First-principles data

Q: What does DFT (r2SCAN) give for Sc7Hf12TiMo4N24 (space group C2)?
A: The net magnetization is 0.0 Bohr magnetons per atom.

Q: What does DFT (r2SCAN) give for ScBC(0001) surface (space group P6_3/mmc)?
A: The surface energy per unit area is 2.4 J m-2.

Q: What does hybrid DFT (HSE06) give for Sr3Ga2O5Cl2 (space group I4/mmm)?
A: The net magnetization is 0.0 Bohr magnetons per atom.

Q: What does DFT (r2SCAN) give for RaSnO3 (space group Pm-3m)?
A: The bulk modulus B is 152 GPa.

Task: estimate the r²SCAN+rVV10 result for Eu2RuH6 (space group Fm-3m).
Answer: net magnetization 1.6 Bohr magnetons per atom

Task: estimate the DFT (r2SCAN) result for Ra2Hf6N9 (space group P-1).
Answer: bulk modulus B 132 GPa

Q: What does DFT (r2SCAN) give for the (131) surface of Cs2Li2CuGaSe4 (space group C222) (remark: may be polar)?
A: The surface energy per unit area is 0.3 J m-2.

Q: What does DFT (r2SCAN) give for FeIr8(411) surface (space group I4/mmm)?
A: The surface energy per unit area is 2.8 J m-2.

Task: estimate the DFT (r2SCAN) result for zinc-blende BP (space group F-43m).
Answer: bulk modulus B 169 GPa
Measurements on it find a bulk modulus of 173 GPa (zinc blende, elastic measurements).

Q: What does DFT (r2SCAN) give for ThMnSi (space group Pnma)?
A: The shear modulus is 56 GPa and the Young modulus is 138 GPa.

Q: What does r²SCAN+rVV10 give for RbAg6Cl12 (space group R-3)?
A: The shear modulus is 7 GPa and the Young modulus is 20 GPa.

Q: What does r²SCAN+rVV10 give for LiBeP (space group P4/nmm)?
A: The atomic volume is 13 Å³/atom.
Measurements on LiBeP (P4/nmm) find a volume of 13.15 Å³/atom (diffraction).

Task: estimate the RPBE result for TiTa6MoP8(001) surface (space group Cmm2).
Answer: RPBE molecular adsorption energy of N2 -1.25 eV

Task: estimate the DFT (r2SCAN) result for Ta5Ag (space group Cmmm).
Answer: ΔH_f 0.1 eV atom⁻¹

Task: estimate the DFT (r2SCAN) result for Sc2IrO6 (space group P4_2/mnm).
Answer: atomic volume 12 Å³/atom

Task: estimate the DFT (r2SCAN) result for B2 ScIr (space group Pm-3m).
Answer: ΔH_f -1.1 eV atom⁻¹
In experiments on it, the formation enthalpy is -180 kJ/mol (give or take 0.031, by direct synthesis calorimetry).